[PBEsol+D3(BJ)] alpha-cesium lead bromide, +1.5% shear strain between [110] and [001]: electron effective mass = 0.20 mₑ
[HSE06@PBE] B2NP in P-6m2, at 3 GPa: calculated direct band gap = 0.653 eV
[PET-OMat-S (machine-learned potential)] ordered Mo0.5W0.5N in P-6m2, -1% biaxial strain in the (0001) plane: atomic volume = 10.2 Å^3/atom
[PBE] PtPdNi2Si4 in Pm, -1.2% biaxial strain in the (001) plane: lattice constant a = 5.343 Å, unit cell dimension b = 3.407 Å, c = 5.949 Å, D_calc = 8.145 g/cm³, mean nearest-neighbour (NN) spacing = 2.339 Å, minimum distance from Ni to its nearest neighbors = 2.315 Å
[PBE+U] SrNi2Al2O6 in I4/mcm: formation energy per atom = -2.19 eV/atom
[PBE] Ca4ZnO5 in I4/mmm, +3% uniaxial strain along [001]: E_strained − E_unstrained = 5.492 meV/atom, σ (uniaxial, tension positive) = 4.308 GPa
[PET-OMAD-S (machine-learned potential)] MnP-type nickel monosilicide in Pnma, -1% biaxial strain in the (001) plane: E_strained − E_unstrained = 2.093 meV/atom, ⟨σ∥⟩ (tension positive) = -2.852 GPa
[PET-OMat-S (machine-learned potential)] Li3La in Pm-3m: softest optical mode frequency at q = 0 (negative if unstable) = -47.22 cm^-1
[PBEsol] CsCl-type silver fluoride, +1% biaxial strain in the (001) plane: atomic volume = 13.0 Å^3/atom; vs expt.: unstrained AgF (Fm-3m): volume = 14.89 Å³/atom (diffraction)
[PBE] AlIn5N6 in P31m: formation energy per atom = -0.13 eV/atom
[LDA (VWN)] Cs2SiF6 in Fm-3m, at 10 GPa: calculated Eg = 8.05 eV
[PBEsol] scandium bismuthide in Fm-3m, at 16 GPa: lattice constant a = 5.608 Å, D_calc = 9.563 g/cm³, mean nearest-neighbour (NN) spacing = 2.804 Å, ⟨dNN⟩ (Bi site, 6-fold coordination) = 2.804 Å
[optB88-vdW] Ti3TaSi4 in Pmmm, -2.4% uniaxial strain along [001]: near-Fermi-level density of states (DOS, window half-width ≈ 0.2 eV) = 0.578 states/eV per atom
[PW91] GeMoN2F4 in Amm2: calculated Eg = 2.56 eV
[PBEsol] Fe2CoNi in P2/m, +2% uniaxial strain along [010]: lattice constant a = 2.405 Å, unit cell dimension b = 4.009 Å, c = 4.576 Å, D_calc = 8.720 g/cm³, mean nearest-neighbour (NN) spacing = 2.405 Å, minimum distance from Ni to its nearest neighbors = 2.405 Å
[SevenNet-0 (machine-learned potential)] ScRuGe2 in Fm-3m (remark: without LO-TO splitting): highest Γ-point phonon frequency = 195 cm^-1